Calculated properties

With PET-OMAD-S (machine-learned potential), we obtain for AlHg₂CuSe₂S₂ in Fmm2 a polycrystalline transverse sound velocity of 1.769 km/s and a Debye temperature (elastic) of 208.3 K.
Calculations on Co₂Ru₃Mo in P6̄m2 with PBEsol yield a polycrystalline transverse sound velocity of 3.559 km/s and a Debye temperature (elastic) of 505.8 K.
With PBEsol, we obtain for Cu4MnSe4 in I-42m a polycrystalline transverse sound velocity of 2.094 km/s and a Debye temperature (elastic) of 264.1 K.
With PBEsol, we obtain for Al₃Pd₄ in Immm a polycrystalline transverse sound velocity of 2.370 km/s and a Debye temperature (elastic) of 326.6 K.
Calculations on ordered In₀.₆Ga₀.₄As in Imm2 with PBEsol yield a polycrystalline transverse sound velocity of 2.394 km/s and a Debye temperature (elastic) of 268.4 K.
With MACE-MPA-0+D3(BJ) (machine-learned potential), we obtain for BeCd3Te2Se2 in Cmm2 a polycrystalline transverse sound velocity of 1.656 km/s and a Debye temperature (elastic) of 182.7 K.
With MACE-MPA-0 (machine-learned potential), we obtain for PbSn₂Zn₃Co₆ in Immm a polycrystalline transverse sound velocity of 2.288 km/s and a Debye temperature (elastic) of 319.3 K.
Calculations on AlMgPt₆ in Fm3̄m with PET-OMat-S (machine-learned potential) yield a polycrystalline transverse sound velocity of 2.023 km/s and a Debye temperature (elastic) of 272.5 K.
With HSE06, we obtain for ZnPt₂Rh in Cmmm a polycrystalline transverse sound velocity of 2.550 km/s and a Debye temperature (elastic) of 349.8 K.
Calculations on Au₄Rh₃Ru in C222 with PET-OMat-S (machine-learned potential) yield a polycrystalline transverse sound velocity of 1.898 km/s and a Debye temperature (elastic) of 252.9 K.
Calculations on Bi₂In₆Ca₃Sb in C2/m with PET-OMat-S (machine-learned potential) yield a polycrystalline transverse sound velocity of 1.232 km/s and a Debye temperature (elastic) of 135.4 K.
With r²SCAN, we obtain for BeTe in P4₂/mnm a polycrystalline transverse sound velocity of 2.334 km/s and a Debye temperature (elastic) of 269.6 K.
Calculations on In₂CaSiGe in C2/m with PET-MAD-S 1.6 (machine-learned potential) yield a polycrystalline transverse sound velocity of 2.436 km/s and a Debye temperature (elastic) of 276.0 K.
Calculations on Zn2HfSnO6 in R3 with PBEsol0 yield a polycrystalline transverse sound velocity of 2.595 km/s and a Debye temperature (elastic) of 389.3 K.
Calculations on Rb2Sc2F4BrCl3 in I4mm with PET-MAD-S 1.6 (machine-learned potential) yield a polycrystalline transverse sound velocity of 2.751 km/s and a Debye temperature (elastic) of 317.1 K.
With r²SCAN, we obtain for MoP in Pnma a polycrystalline transverse sound velocity of 4.070 km/s and a Debye temperature (elastic) of 551.2 K. When MoP (hexagonal WC-type, P-6m2) is measured, the Debye temperature is 573 K (single crystal, calorimetric, specific heat).